{"compound": "Zn₅CdSSe₅", "space_group": "Pm", "system": "lattice parameters set to MgZn₅SSe₅ values", "method": "PBEsol", "remark": "without LO-TO splitting", "highest Γ-point phonon frequency [cm^-1]": 306}
{"compound": "MgPdSrBa", "space_group": "R3m", "method": "PBEsol", "remark": "without LO-TO splitting", "highest Γ-point phonon frequency [cm^-1]": 260}
{"compound": "AlVHf", "space_group": "P4/nmm", "method": "PET-OMat-S (machine-learned potential)", "remark": "without LO-TO splitting", "highest Γ-point phonon frequency [cm^-1]": 351}
{"compound": "Pt₃Rh", "space_group": "Pm3̄m", "method": "vdW-DF", "remark": "without LO-TO splitting", "highest Γ-point phonon frequency [cm^-1]": 183}
{"compound": "InHfF5", "space_group": "Imm2", "system": "on the lattice of InTiF5", "method": "r2SCAN", "remark": "without LO-TO splitting", "highest Γ-point phonon frequency [cm^-1]": 699}
{"compound": "manganese hexafluorotitanate (MnTiF₆)", "space_group": "Fm3̄m", "system": "under uniaxial strain of +2% in the [111] direction, other dimensions fixed", "method": "MACE-MPA-0 (machine-learned potential)", "remark": "without LO-TO splitting", "highest Γ-point phonon frequency [cm^-1]": 608}
{"compound": "Zr3Ti6CN2", "space_group": "C2/m", "system": "+2.4% biaxial strain in the (001) plane, other dimensions held", "method": "PBEsol", "remark": "without LO-TO splitting", "highest Γ-point phonon frequency [cm^-1]": 647}
{"compound": "HgCd₂Mg₂SeTe₄", "space_group": "Cm", "system": "(010) in-plane biaxial strain of -2%", "method": "PBEsol", "remark": "without LO-TO splitting", "highest Γ-point phonon frequency [cm^-1]": 288}
{"compound": "In₃Ni₂", "space_group": "P3̄m1", "system": "(112̄0) in-plane biaxial strain of +1%", "method": "PBEsol", "remark": "without LO-TO splitting", "highest Γ-point phonon frequency [cm^-1]": 203}
{"compound": "Ca₂Si₃GeO₁₀", "space_group": "P1̄", "method": "PBEsol", "remark": "without LO-TO splitting", "highest Γ-point phonon frequency [cm^-1]": 979}
{"compound": "CuZnScSe3", "space_group": "Cm", "system": "on the lattice of CuZnGaSe3", "method": "PET-OMat-S+D3(BJ) (machine-learned potential)", "remark": "without LO-TO splitting", "highest Γ-point phonon frequency [cm^-1]": 318}
{"compound": "NiAs-type SnIr", "space_group": "P6₃/mmc", "system": "(112̄0) in-plane biaxial strain of +0.5%", "method": "MACE-MPA-0 (machine-learned potential)", "remark": "without LO-TO splitting", "highest Γ-point phonon frequency [cm^-1]": 158}
{"compound": "hafnium disulfide (HfS₂)", "space_group": "R3̄m", "lab value": "HfS2 (P-3m1): highest zone-centre phonon = 336 cm⁻¹ (single crystal, Raman scattering)", "method": "PET-OMat-S+D3(BJ) (machine-learned potential)", "remark": "without LO-TO splitting", "highest Γ-point phonon frequency [cm^-1]": 332}
{"compound": "B20 ruthenium monosilicide", "system": "ε_[110] = -1%, uniaxial", "method": "r2SCAN", "remark": "without LO-TO splitting", "highest Γ-point phonon frequency [cm^-1]": 452}
{"compound": "Zn₂ScY", "space_group": "Fm3̄m", "method": "r2SCAN", "remark": "without LO-TO splitting", "highest Γ-point phonon frequency [cm^-1]": 192}
{"compound": "Pb6S3SeTe2", "space_group": "C2/m", "system": "+1.8% shear strain between [010] and [100]", "method": "PET-OMat-S (machine-learned potential)", "remark": "without LO-TO splitting", "highest Γ-point phonon frequency [cm^-1]": 177}
{"compound": "AlBP2", "space_group": "R3m", "system": "-1% uniaxial strain along [0001]", "method": "PBEsol", "remark": "without LO-TO splitting", "highest Γ-point phonon frequency [cm^-1]": 718}
{"compound": "GaCdCuS₃", "space_group": "Cm", "system": "ε_biax = +3% in the (001) plane, all other strains zero", "method": "PET-OMAD-S (machine-learned potential)", "remark": "without LO-TO splitting", "highest Γ-point phonon frequency [cm^-1]": 339}
{"compound": "MoTa₂N₃", "space_group": "R32", "system": "ε_[0001] = +1%, uniaxial", "method": "HISS", "remark": "without LO-TO splitting", "highest Γ-point phonon frequency [cm^-1]": 616}
{"compound": "NbTe₂IBr", "space_group": "P1̄", "method": "rVV10", "remark": "without LO-TO splitting", "highest Γ-point phonon frequency [cm^-1]": 242}
{"compound": "stannite HgCu₂SiTe₄", "method": "PBEsol", "remark": "without LO-TO splitting", "highest Γ-point phonon frequency [cm^-1]": 348}
{"compound": "CuPd₅", "space_group": "P4/mmm", "method": "MACE-MPA-0 (machine-learned potential)", "remark": "without LO-TO splitting", "highest Γ-point phonon frequency [cm^-1]": 202}
{"compound": "LiZrRuAs", "space_group": "F-43m", "method": "PBEsol", "remark": "without LO-TO splitting", "highest Γ-point phonon frequency [cm^-1]": 397}
{"compound": "AlNi₂Pd", "space_group": "P4/mmm", "method": "r2SCAN", "remark": "without LO-TO splitting", "highest Γ-point phonon frequency [cm^-1]": 307}